rhombohedral SrHfO₃ (R3m) by DFT-PBEsol -> D_calc 7.586 g cm⁻³, ⟨dNN⟩ 2.187 Å, lattice parameter a 5.790 Å, length of lattice vector c 7.104 Å, average distance from the Hf site to its 6 nearest neighbors 2.049 Å; vs observed: SrHfO3 (perovskite): density 7.74 g/cm³ (from unit-cell volume)
Sc2YN3 (P-3m1), -0.5% biaxial strain in the (0001) plane by PET-OMat-S (machine-learned potential) -> total energy per atom referenced to zero strain 0.831 meV per atom, average in-plane stress (tensile positive) -2.113 GPa
orthorhombic NbCd (Pmma) by DFT-PBEsol -> density of states within about 0.2 eV of the Fermi energy 0.792 states/eV per atom, ⟨vF⟩ 3.646 10⁵ m/s
monoclinic PtIr₃GeSi₃ (Pm), +2.4% uniaxial strain along [010] by DFT-PBE -> density of states within about 0.2 eV of the Fermi energy 0.318 states/eV per atom
trigonal NiMoAl₁₀ (P312), -0.5% biaxial strain in the (0001) plane by PET-MAD-S 1.6 (machine-learned potential) -> V/N 14.6 Å^3/atom
cubic Fe (Fm3̄m) by DFT (LDA) -> V/N 9.6 Å^3/atom; vs observed: Fe (Im-3m): volume 11.64 Å³/atom (10 K, diffraction)
orthorhombic SrCaTiMnO₆ (Pmmm), -0.75% biaxial strain in the (001) plane by DFT-PBEsol -> V/N 10.9 Å^3/atom
tetragonal EuTiO₂S (P4/mmm) by DFT-PBEsol (remark: doubtful) -> density of states within about 0.2 eV of the Fermi energy 0.697 states/eV per atom, spin polarization near the Fermi level 76.62 %
Ba2LaNbO6 (Fm-3m) by HSEsol -> computed minimum direct energy gap 4.536 eV
trigonal W₃CrN₄ (P3m1) by PET-OMat-S (machine-learned potential) -> C11 315.6 GPa, C12 198.5 GPa, C13 232.8 GPa, C33 486.4 GPa, C44 -10.95 GPa
hexagonal YVSe₄ (P6̄m2), on the lattice of BiVSe4 by PBE+D3(BJ) (remark: doubtful) -> DOS(EF) 0.744 states/eV per atom
orthorhombic Na₅Cl₃Br₂ (Immm) by optB88-vdW -> formation enthalpy -2.06 eV atom⁻¹